Calculated properties

[MACE-MPA-0 (machine-learned potential)] PtNi4Cu5 [P4/mmm]: C44 = 120.4 GPa, isotropic Poisson ratio (VRH) = 0.375
[PET-OMAD-S (machine-learned potential)] GeSi9 [R3m]: C44 = 44.42 GPa, isotropic Poisson ratio (VRH) = 0.257, estimated Vickers hardness (empirical correlation) = 7.478 GPa, polycrystalline longitudinal elastic wave velocity vl = 7.540 km/s, vt (polycrystal) = 4.310 km/s, elastic Debye temperature θD = 522.9 K
[MACE-MPA-0 (machine-learned potential)] ZrCo6Ge3Si3 [P-6m2]: C44 = 85.79 GPa, isotropic Poisson ratio (VRH) = 0.276, polycrystalline longitudinal elastic wave velocity vl = 6.582 km/s, vt (polycrystal) = 3.659 km/s, elastic Debye temperature θD = 519.2 K
[DFT-LDA] ordered In0.25Ga0.75Te0.5Se0.5 [P3m1] (remark: doubtful): C44 = 10.65 GPa, isotropic Poisson ratio (VRH) = 0.257
[PET-MAD-S 1.6 (machine-learned potential)] NbAl5 [P-3m1]: C44 = 13.96 GPa, isotropic Poisson ratio (VRH) = 0.405, polycrystalline longitudinal elastic wave velocity vl = 5.715 km/s, vt (polycrystal) = 2.287 km/s, elastic Debye temperature θD = 303.3 K
[Stillinger-Weber (force field)] CdS [P63mc], in the CdSe lattice: C44 = 33.64 GPa, isotropic Poisson ratio (VRH) = 0.182, polycrystalline longitudinal elastic wave velocity vl = 4.625 km/s, vt (polycrystal) = 2.885 km/s, elastic Debye temperature θD = 312.9 K [lab value: unstrained CdS (P63mc): transverse speed of sound 1.76 km/s; unstrained CdS (greenockite, P63mc): C44 15 GPa (298 K); unstrained CdS (hexagonal, P63mc): Poisson's ratio 0.38 (polycrystal, 293 K); unstrained CdS (wurtzite, P63mc): longitudinal speed of sound 4.24 km/s, Debye temperature 219 K (0 K)]
[PET-OMat-S (machine-learned potential)] PtNiSi4 [R-3m]: C44 = 19.20 GPa, isotropic Poisson ratio (VRH) = 0.431, polycrystalline longitudinal elastic wave velocity vl = 4.898 km/s, vt (polycrystal) = 1.704 km/s, elastic Debye temperature θD = 234.1 K
[MACE-MPA-0 (machine-learned potential)] ordered CdSn0.5Ge0.5O3 [R3]: C44 = 24.78 GPa, isotropic Poisson ratio (VRH) = 0.353, polycrystalline longitudinal elastic wave velocity vl = 5.338 km/s, vt (polycrystal) = 2.544 km/s, elastic Debye temperature θD = 365.2 K
[PET-MAD-S 1.6 (machine-learned potential)] ordered Si0.5Sn0.5 [R-3m]: C44 = 28.41 GPa
[DFT (r2SCAN)] TiN: C44 = 179.3 GPa, isotropic Poisson ratio (VRH) = 0.225, polycrystalline longitudinal elastic wave velocity vl = 10.28 km/s, vt (polycrystal) = 6.119 km/s, elastic Debye temperature θD = 951.2 K [lab value: C44 163 GPa (cubic), Poisson's ratio 0.22, longitudinal speed of sound 9.4 km/s (Brillouin scattering), transverse speed of sound 5.72 km/s (Brillouin scattering), Debye temperature 636 K (B1, calorimetric, computed per mole of metal atoms only, low-temperature specific heat)]
[PET-OMat-S+D3(BJ) (machine-learned potential)] ordered Ga0.5Al0.5P [R3m], in the GaAlAs2 lattice: C44 = 40.68 GPa, isotropic Poisson ratio (VRH) = 0.138, polycrystalline longitudinal elastic wave velocity vl = 6.101 km/s, vt (polycrystal) = 3.955 km/s, elastic Debye temperature θD = 455.2 K
[MACE-MPA-0+D3(BJ) (machine-learned potential)] LaAlTe3 [P3m1]: C44 = 12.58 GPa, isotropic Poisson ratio (VRH) = 0.284
[PET-OMat-S (machine-learned potential)] In2GaPSb2 [P3m1]: C44 = 19.80 GPa, isotropic Poisson ratio (VRH) = 0.278, estimated Vickers hardness (empirical correlation) = 3.451 GPa, polycrystalline longitudinal elastic wave velocity vl = 3.803 km/s, vt (polycrystal) = 2.110 km/s, elastic Debye temperature θD = 222.9 K
[DFT (PBEsol)] KSnPBr2 [P-6m2]: C44 = 10.08 GPa, isotropic Poisson ratio (VRH) = 0.364, polycrystalline longitudinal elastic wave velocity vl = 3.221 km/s, vt (polycrystal) = 1.488 km/s, elastic Debye temperature θD = 157.7 K
[DFT (PBE)] VCoSi [F-43m]: C44 = 112.5 GPa, isotropic Poisson ratio (VRH) = 0.269, polycrystalline longitudinal elastic wave velocity vl = 7.624 km/s, vt (polycrystal) = 4.289 km/s, elastic Debye temperature θD = 599.2 K
[PET-OMat-S+D3(BJ) (machine-learned potential)] Hf3Si3N8 [R3]: C44 = 83.80 GPa
[PET-OMat-S (machine-learned potential)] Pd2NiSi6 [P-3m1] (remark: doubtful: it relaxed to a cell whose proportions differ from the given one's by over 8%): C44 = 26.42 GPa
[PET-OMat-S+D3(BJ) (machine-learned potential)] ordered CdS0.4Se0.4Te0.2 [R3m]: C44 = 10.63 GPa
[PET-OMAD-S (machine-learned potential)] ordered Sc0.6In0.4N [I4/mmm]: C44 = 126.0 GPa, isotropic Poisson ratio (VRH) = 0.234, polycrystalline longitudinal elastic wave velocity vl = 7.537 km/s, vt (polycrystal) = 4.442 km/s, elastic Debye temperature θD = 645.0 K
[Tersoff (force field)] ordered Si0.5Ge0.5 [R3]: C44 = 50.60 GPa
[PET-MAD-S 1.6 (machine-learned potential)] Li4AgF5 [R-3m]: C44 = 2.34 GPa
[MACE-MPA-0+D3(BJ) (machine-learned potential)] ordered SnS1.75Se0.25 [R3m]: C44 = 26.67 GPa
[DFT-LDA] α-Cr (remark: doubtful): C44 = 104.5 GPa, isotropic Poisson ratio (VRH) = 0.309, polycrystalline longitudinal elastic wave velocity vl = 7.886 km/s, vt (polycrystal) = 4.143 km/s, elastic Debye temperature θD = 623.7 K [lab value: C44 101 GPa (single crystal), Poisson's ratio 0.21 (polycrystal, 295 K), longitudinal speed of sound 6.65 km/s (polycrystal, 293 K), transverse speed of sound 3999 m/s (bcc, polycrystal), Debye temperature 630 K (compiled low-temperature limit)]
[MACE-MPA-0 (machine-learned potential)] IrNi3Si4 [R3]: C44 = 63.46 GPa, isotropic Poisson ratio (VRH) = 0.357, polycrystalline longitudinal elastic wave velocity vl = 5.742 km/s, vt (polycrystal) = 2.710 km/s, elastic Debye temperature θD = 398.3 K
[RPBE] fluorite-type NiSi2: C44 = 64.91 GPa, isotropic Poisson ratio (VRH) = 0.347, polycrystalline longitudinal elastic wave velocity vl = 6.497 km/s, vt (polycrystal) = 3.147 km/s, elastic Debye temperature θD = 439.0 K
[SevenNet-l3i5 (machine-learned potential)] Sr2HfRuO6 [P4/mmm]: C44 = 67.08 GPa
[PET-MAD-S 1.6 (machine-learned potential)] Cs2LiGaI6 [P4/mmm]: C44 = 6.14 GPa
[PET-MAD-S 1.6 (machine-learned potential)] Na2Mg2CS [P4mm]: C44 = 14.26 GPa, isotropic Poisson ratio (VRH) = 0.246, polycrystalline longitudinal elastic wave velocity vl = 6.196 km/s, vt (polycrystal) = 3.595 km/s, elastic Debye temperature θD = 451.3 K
[RPBE] HfAs [Fm-3m]: C44 = 29.10 GPa, isotropic Poisson ratio (VRH) = 0.301, polycrystalline longitudinal elastic wave velocity vl = 4.373 km/s, vt (polycrystal) = 2.334 km/s, elastic Debye temperature θD = 282.7 K
[SevenNet-0 (machine-learned potential)] NiZnTi2O6 [R3]: C44 = 40.76 GPa, isotropic Poisson ratio (VRH) = 0.349, polycrystalline longitudinal elastic wave velocity vl = 6.743 km/s, vt (polycrystal) = 3.248 km/s, elastic Debye temperature θD = 496.1 K
[PET-MAD-S 1.6 (machine-learned potential)] Zr4AlN3 [P63/mmc]: C44 = 130.2 GPa
[PET-OMat-S (machine-learned potential)] CuNiSe2 [P3m1]: C44 = 5.27 GPa, isotropic Poisson ratio (VRH) = 0.458, polycrystalline longitudinal elastic wave velocity vl = 3.721 km/s, vt (polycrystal) = 1.041 km/s, elastic Debye temperature θD = 130.6 K